Simulation summary

Sr$_{2}$HfO$_{4}$ (010) surface [Pbam], 5.2 Å thick film
functional: PET-OMat-S+D3(BJ) (machine-learned potential)
specific surface energy: 1.44 J/m^2

Sc2TaNbO8 [C222]
functional: MS2
remark: doubtful: it includes the strain energy of another functional's geometry
energy of mixing ΔE$_{mix}$ (reference states: ScTaO$_{4}$ and ScNbO$_{4}$, both in space group I$\bar{4}$m2): 0.324 meV per atom

In$_{2}$GaS$_{3}$, nanosheet
functional: PBEsol
ionization energy: 6.34 eV

Sb$_{2}$SeTe$_{2}$ [Pm], nanosheet, 2 ML
functional: HSE06@PBE
calculated E$_{gap}$: 0.60 eV
lab value: bulk Sb2SeTe2 (R-3m): band gap = 0.34 eV (296 K, optical transmission)

Ru3Ga4 [C2/m], Ag substituting for Ru (8-fold site), under -0.5% of biaxial strain in the (100) plane, 16.7% Ag
functional: PBEsol
cell parameter a: 12.04 angstrom
unit-cell parameter b: 4.047 angstrom
lattice constant c: 5.072 angstrom
doped-site bond distance d$_{avg}$, averaged over the 8 nearest neighbours: 2.667 angstrom
atomic volume change ΔΩ/Ω$_{0}$: 3.813 %

ordered W$_{0.5}$Mo$_{0.5}$Se$_{2}$ [Pmma], nanosheet, 2 ML
functional: LDA
electron affinity χ: 4.19 eV

HfTiSi4 [Amm2], (010) surface, 5.4 Å film
functional: PBE
DOS within ~0.2 eV of E$_{F}$: 0.783 states/eV per atom

LiCu$_{3}$ [Pm$\bar{3}$m]
functional: PBE
heat of formation: -0.04 eV per atom